Computed values

At the r2SCAN level, Ti₄NbN₅ (R3̄m) (-1.6% uniaxial strain along [0001]) shows an average volume per atom of 10 Å3/atom.

According to PET-OMAD-S+D3(BJ) (machine-learned potential), zinc-blende InAs (F-43m) (-1.6% biaxial strain in the (001) plane) has an average volume per atom of 27 Å3/atom. When unstrained InAs (F-43m) is measured, the volume is 27.79 Å³/atom (diffraction).

According to LDA, YScInN₃ (I4mm) has an average volume per atom of 12 Å3/atom.

At the r²SCAN+D4 level, InBNAs (P6̄m2) (at 0.5 GPa) shows an average volume per atom of 19 Å3/atom.